Computed values

According to r²SCAN, LaSc3N4 (P-43m, cubic) has a theoretical band gap Eg of 2.5 eV.
At the LDA level, TlSeO3F (P2_1/m, monoclinic) shows a theoretical band gap Eg of 1.3 eV.
At the PBEsol+D3(BJ) level, Sr2Ca2Zn2Bi3As (Cm, monoclinic) (remark: doubtful: the gap is so narrow that the bands may be crossed or inverted) shows a theoretical band gap Eg of 0.1 eV.
At the N12-SX level, GaTeI (P-1, triclinic) shows a theoretical band gap Eg of 1.4 eV.
At the HSE06 level, Nb2Au (I4/mcm, tetragonal) shows a theoretical band gap Eg of 0.0 eV.
According to BLYP, TeSe3O12 (P2, monoclinic) (+3% shear, axes [001] and [010]) has a theoretical band gap Eg of 1.1 eV.
At the SCAN level, TiNbCAs (P-6m2) shows a theoretical band gap Eg of 0.0 eV.
According to r²SCAN, RbLiMgS2 (I-4m2, tetragonal) has a theoretical band gap Eg of 3.9 eV.
At the r²SCAN level, 15R-zinc sulphide (-4.5% [1-100] uniaxial strain, lateral dimensions fixed) shows a theoretical band gap Eg of 2.8 eV. Experiment gives unstrained ZnS (zinc blende, F-43m) a band gap of 3.68 eV (direct, bulk).
According to CAM-B3LYP, wurtzite boron phosphide (P6_3mc, hexagonal) has a theoretical band gap Eg of 4.8 eV. Measurements on BP (F-43m) find a band gap of 2.0 eV (300 K).
At the GAM level, NaCuAl2O4 (R-3m) (2 + 2 superlattice) shows a theoretical band gap Eg of 1.1 eV.
At the PBEsol level, Hf2ZrNbN4 (Pmmm, orthorhombic) shows a theoretical band gap Eg of 0.0 eV.